CaZrO3 (space group P4mm) by SevenNet-0 (machine-learned potential) → average volume per atom 14.9 Å³ per atom; vs experiment: CaZrO3 (Pm-3m): volume = 12.99 Å³/atom (diffraction)
Co2 Hf1 Si2 (space group I4/mmm) by r2SCAN → average volume per atom 13.2 Å³ per atom
Ge1 O5 W1 (space group I4mm) by PET-OMAD-S (machine-learned potential) → average volume per atom 16.1 Å³ per atom
AlB2-type TaB2 (space group P6/mmm), +0.75% biaxial strain in the (0001) plane by PET-OMat-S (machine-learned potential) → average volume per atom 9.3 Å³ per atom; vs experiment: unstrained TaB2 (P6/mmm): volume = 8.90 Å³/atom (diffraction)